Calculated properties

Compound	Symmetry	System	Functional	Remark	Result	lab value
orthorhombic GaCu<sub>6</sub>Sb	No. 25	-	DFT-PBEsol	-	density of states within about 0.2 eV of the Fermi level 0.269 states/eV per atom	-
Co6Pd5Ni	Immm	-	DFT-PBEsol	doubtful: it relaxed to a cell whose proportions differ from the given one's by over 8%	density of states within about 0.4 eV of the Fermi level 1.194 states/eV per atom; spin polarisation near the Fermi level -73.17 %; largest spin moment on one atom 1.873 μB	-
orthorhombic Mo<sub>5</sub>WTa<sub>6</sub>	No. 71	-	MACE-MPA-0 (machine-learned potential)	-	bulk modulus 275 GPa	-
Zr3Hf2TiGe2P	Amm2	Amm2 order with 33% unlike pairs	optPBE-vdW	doubtful: it includes the strain energy of another functional's geometry	energy relative to the Amm2 order with 67% unlike pairs 3.994 meV/atom	-
V2MoS6	P-6m2	-	hybrid DFT (HSE06)	-	net magnetic moment 0.2 μB per atom	-
monoclinic C<sub>3</sub>H<sub>6</sub>Se	No. 14	-	r2SCAN+D4	-	volume 10 Å³ per atom	-
monoclinic SnPbMg<sub>2</sub>Te<sub>4</sub>	No. 10	-	M06-SX	-	calculated band gap 0.4 eV	-
tetragonal Al<sub>4</sub>PAsSb<sub>2</sub>	No. 121	-	MGGAC	-	mean electron effective mass 0.34 electron masses	-
triclinic C<sub>14</sub>H<sub>12</sub>N<sub>2</sub>S<sub>4</sub>	No. 2	at 8 GPa	rVV10	-	calculated smallest direct gap 0.452 eV	-
monoclinic ZrTiO<sub>4</sub> (zirconium titanate)	No. 4	+1.12% shear strain between [010] and [001]	DFT (r2SCAN)	-	energy relative to the unstrained cell 0.356 meV/atom; shear stress 0.964 GPa	-
monoclinic ReZr<sub>2</sub>Te<sub>6</sub>	No. 12	-	hybrid DFT (HSE06)	doubtful: it includes the strain energy of another functional's geometry	formation energy -0.6 eV per atom	-
orthorhombic HfSnMgO<sub>4</sub>	No. 74	-	DFT (r2SCAN)	-	formation energy -2.7 eV per atom	-
orthorhombic CS<sub>2</sub> (carbon disulfide)	No. 64	-	PBEsol+D3	-	hole mass (harmonic mean over directions) 1.703 m_e	-
Ga6AlPSb6	Imm2	-	optB86b-vdW	doubtful: it includes the strain energy of another functional's geometry	formation energy -0.2 eV per atom	-
cubic AlCr	No. 227	-	evGW0@r2SCAN	-	calculated smallest direct gap 1.159 eV	-
Ag2S3	R-3m	-	r2SCAN+D3(BJ)-ATM+SOC	-	volume 18 Å³ per atom	-
rhombohedral Sn<sub>6</sub>Ge<sub>3</sub>Si<sub>5</sub>	No. 160	-	PET-OMAD-S (machine-learned potential)	without LO-TO splitting	highest zone-center phonon frequency 368 cm⁻¹	-
orthorhombic Sn<sub>2</sub>PbBaO<sub>6</sub>	No. 25	-4.5% biaxial strain in the (010) plane	DFT (r2SCAN)	doubtful	hole mass (harmonic mean over directions) 0.937 m_e; energy relative to the unstrained cell 67.18 meV/atom	-
triclinic C<sub>6</sub>H<sub>16</sub>O<sub>4</sub>P<sub>2</sub>	No. 2	at 2 GPa	HSE06+D3	-	volume 8 Å³ per atom	C6H16O4P2 (P-1) at ambient pressure: volume = 9.21 Å³/atom (294 K, diffraction)
monoclinic ReTa<sub>4</sub>Te<sub>10</sub>	No. 8	-	hybrid DFT (HSE06)	doubtful: it includes the strain energy of another functional's geometry	formation energy -0.4 eV per atom	-
trigonal Cd<sub>3</sub>Se<sub>2</sub>Te	No. 157	-	DFT (r2SCAN)	-	volume 31 Å³ per atom	-
LaCoZn6	P4/mmm	-	hybrid DFT (HSE06)	not the ground state	bulk modulus 67 GPa	-
hexagonal AlPtCr	No. 194	-	DFT-PBEsol	not the ground state	volume 14 Å³ per atom	-
tetragonal CoLaSi	No. 129	-	DFT (r2SCAN)	-	formation energy -0.7 eV per atom	-